Within r2SCANh, BaDy2CuO5 (Pnma) (remark: in its own antiferromagnetic order; 4f moments left out) is found to have a net magnetization of 0.0 μB per atom.
Experiment gives TiCo2Si (Fm-3m) a net moment of 0.49 μB/atom (at 5 K, by SQUID magnetometry, on a polycrystal). Heusler TiCo2Si was studied in revPBE, where its net magnetization equals 0.5 μB per atom.
In experiments on GaVMn2 (Fm-3m), the saturation moment per atom is 0.45 μB (polycrystal, 5 K, SQUID VSM magnetisation). Heusler GaVMn2 (No. 225) was studied in r2SCANh, where its net magnetization equals 1.3 μB per atom.
Measurements on AgCs2F4 (Cmce) find a saturation moment per atom of 0.1143 μB (K2NiF4-type layered perovskite, powder, 5 K, field-magnetization scan). Within MS2, AgCs2F4 (No. 64) is found to have a net magnetization of 0.1 μB per atom.
Within r2SCAN, C14 ScMn2 (P63/mmc) is found to have a net magnetization of 0.0 μB per atom.
Within MS2, C14 Mn2Nb is found to have a net magnetization of 0.1 μB per atom.
alpha-MoMnO4 was studied in PBE+U (remark: in its own antiferromagnetic order), where its net magnetization equals 0.0 μB per atom.
Within r2SCAN, La3Si2 (No. 127) is found to have a net magnetization of 0.1 μB per atom.